* rhombohedral LiThNSe in R-3m: MACE-MPA-0+D3(BJ) (machine-learned potential) volume 19 Å³ per atom
* hexagonal Ru<sub>5</sub>Cu in P-6m2: HISS+SOC calculated band gap 0.0 eV
* tetragonal CaF<sub>2</sub> in P4<sub>2</sub>/mnm: LDA volume 15 Å³ per atom; vs observed: CaF2 (Fm-3m): volume 13.59 Å³/atom (diffraction)
* rhombohedral YCrF<sub>6</sub> in R-3: GGA-PBEsol formation energy from the elements -3.4 eV atom⁻¹
* monoclinic ScInAl<sub>2</sub>N<sub>4</sub> in C2/m, +2% (001) biaxial strain: TPSSh calculated band gap 2.7 eV
* WNi4 in I4/m, -1.2% uniaxial strain along [110]: PET-OMAD-S (machine-learned potential) lowest zone-centre optic mode frequency (negative when imaginary) 174.7 cm^-1
* HfPt3 in Pm-3m, on the lattice of TiPt3: r²SCAN electrical resistivity at 300 K 6 μΩ-cm
* orthorhombic BaCu<sub>2</sub>GeSe<sub>4</sub> in I222, +0.75% (001) biaxial strain: r²SCAN total energy per atom referenced to zero strain 0.646 meV atom⁻¹, mean biaxial stress (tension positive) 0.525 GPa
* orthorhombic B<sub>5</sub>N<sub>3</sub>PAs in Imm2: r²SCAN calculated band gap 0.7 eV
* trigonal Ni<sub>2</sub>CuAl<sub>2</sub> in P3m1: optB88-vdW DOS near E<sub>F</sub> (about ±0.2 eV) 0.556 states/eV per atom
* orthorhombic MgCd<sub>2</sub>Se<sub>3</sub> in Cmc2<sub>1</sub>: r²SCAN formation energy from the elements -1.0 eV atom⁻¹
* cubic CaMnCr<sub>4</sub>Se<sub>8</sub> in F-43m, ε_[111] = -0.5%, uniaxial: GGA-PBEsol net magnetization 1.2 μB/atom